Simulation summary

half-Heusler magnesium silver antimonide; r2SCAN meta-GGA; bulk modulus 66 GPa
CdBi2Se2S2 [R-3m]; r2SCAN+D4; bulk modulus 37 GPa
AlBe3RuB [R3m]; r2SCAN+rVV10; bulk modulus 210 GPa
CoCuAl3 [P-3m1]; r2SCAN meta-GGA; bulk modulus 136 GPa
Nb4Ga2O13 [C2/m]; r2SCAN meta-GGA; bulk modulus 188 GPa
BeI2 [Pna21]; r2SCAN meta-GGA; bulk modulus 2 GPa
SrMgAl4C4 [P2/m]; r2SCAN meta-GGA; bulk modulus 130 GPa
SmOBr [P4/nmm]; r2SCAN+rVV10; bulk modulus 40 GPa
V2TiO6 [P42/m]; r2SCAN+U; bulk modulus 205 GPa
CaC6 [P6/mmm]; r2SCAN meta-GGA; bulk modulus 166 GPa; vs observed: CaC6 (rhombohedral, R-3m): bulk modulus = 119 GPa (300 K, synchrotron x-ray diffraction in diamond-anvil cell)
Li2Pd2H3 [P4/mmm]; r2SCAN meta-GGA; bulk modulus 94 GPa
InSiTe3 [P-31m]; r2SCAN+rVV10; bulk modulus 27 GPa
silver aluminum selenide [Pna21]; r2SCAN+rVV10; bulk modulus 61 GPa
Cu3K3SeS2 [Cmcm]; r2SCAN+rVV10; bulk modulus 47 GPa
CoNi3Si8 [R-3m]; r2SCAN meta-GGA; bulk modulus 173 GPa
NiPt2Sn4 [R-3m]; r2SCAN meta-GGA; bulk modulus 119 GPa
RhTi3Hf2Sb3 [P63/mcm]; DFT (PBEsol); bulk modulus 131 GPa
BiAgCa [P63mc]; r2SCAN+rVV10; bulk modulus 53 GPa
Sc4N3 [R-3m]; r2SCAN meta-GGA; bulk modulus 136 GPa
Al2Os [P6222]; r2SCAN meta-GGA; bulk modulus 206 GPa
Ba3Bi4O12 [Im-3]; DFT (PBEsol); bulk modulus 116 GPa
NaLi2In3Se3S3 [Cm]; r2SCAN+rVV10; bulk modulus 50 GPa
Cd4MgCeBa3LiAs7 [R3m]; r2SCAN meta-GGA; bulk modulus 52 GPa
In3SnP3F18Cl2 [P1]; r2SCAN+rVV10; bulk modulus 16 GPa
Ni2Rh2Ir [C2/m]; r2SCAN+rVV10; bulk modulus 266 GPa
Bi2Cu3PdO7 [P2/m]; r2SCAN meta-GGA; bulk modulus 143 GPa
Sc4SiBiTe2 [R-3m]; r2SCAN meta-GGA; bulk modulus 67 GPa
Si2O3Se [Ima2]; r2SCAN+rVV10; bulk modulus 28 GPa
TaO5As [C2]; r2SCAN meta-GGA; bulk modulus 77 GPa
Ni5ZnAl3Ge [R3m]; r2SCAN meta-GGA; bulk modulus 176 GPa
AgFe2Se3 [Pnma]; r2SCAN meta-GGA; bulk modulus 47 GPa
Bi4Ti3O12 [Pc]; r2SCAN meta-GGA; bulk modulus 84 GPa